First-principles data

We ran SevenNet-l3i5 (machine-learned potential) on CsNa2F3 (Immm) and found that its V/N is 18 Å^3/atom. We ran PET-OMAD-S (machine-learned potential) on D019 Ti3Al and found that its V/N is 16 Å^3/atom. In the lab, it shows a volume of 16.72 Å³/atom (300 K, diffraction). When Y6Mg3ZnGa2 (Cm) is calculated with SevenNet-l3i5 (machine-learned potential), the V/N is 25 Å^3/atom. When RuCoGa2 (Fm-3m) is calculated with LDA, the V/N is 12 Å^3/atom. We ran PBEsol on Ni4Zn (I4/m) and found that its V/N is 11 Å^3/atom. When Li2PbS2Se (Cmc21) is calculated with HSE06, the V/N is 24 Å^3/atom. We ran PET-OMat-S (machine-learned potential) on TaWMo4 (Cmmm) and found that its V/N is 16 Å^3/atom. When ordered MgS0.5Te0.5 (I-42d) is calculated with PBEsol, the V/N is 27 Å^3/atom. We ran r²SCAN on Ag8Cu (P-1) and found that its V/N is 17 Å^3/atom. We ran PET-OMat-S (machine-learned potential) on Fe5CoPd4 (Pmmm) and found that its V/N is 13 Å^3/atom. We ran PBEsol on scheelite-type CaMoO4 (I41/a) and found that its V/N is 13 Å^3/atom. In the lab, it shows a volume of 12.98 Å³/atom (diffraction). When Zr4NiCu (I422) is calculated with MACE-MPA-0 (machine-learned potential), the V/N is 19 Å^3/atom.